| crystal | symmetry | functional | remark | result | observed |
|---|---|---|---|---|---|
| EuGaF5 | P2_1 | r2SCAN+rVV10 | - | volumetric mass density 6.14 g/cm³; energy relative to the most stable decomposition products 6 meV atom⁻¹; cohesive energy 4.88 eV/atom | - |
| LiV4S8 | P6_3/mmc | PBEsol | - | magnetization M 0.0 μB per atom | - |
| monobasic potassium phosphate (KH2PO4) | Fdd2 | HSE06 | - | calculated minimum direct band gap 7.42 eV | KH2PO4 (I-42d): optical gap = 7.0 eV (approximate one-photon absorption edge) |
| FeBeB | Cmcm | r²SCAN | - | bulk modulus K 187 GPa | - |
| CoBeP | F-43m | r²SCAN | the magnetic order is undecided | maximum atomic magnetic moment μ_max 0.22 μ_B; volume magnetization μ0M 0.00 T; absolute DOS spin polarization at EF 0.0 %; energy by which FM order is favored over the best competing order -0.6 meV per magnetic atom | - |
| Rb2LiAlF6 | Fm-3m | PBE0 | - | formation enthalpy -3.3 eV/atom | - |
| MgS | Pm-3n | r²SCAN | - | average volume per atom 28 A^3/atom | MgS (Fm-3m): volume = 17.61 Å³/atom (diffraction) |
| LaFeMoO6 | P2_1/m | r²SCAN | - | magnetization M 0.0 μB per atom | - |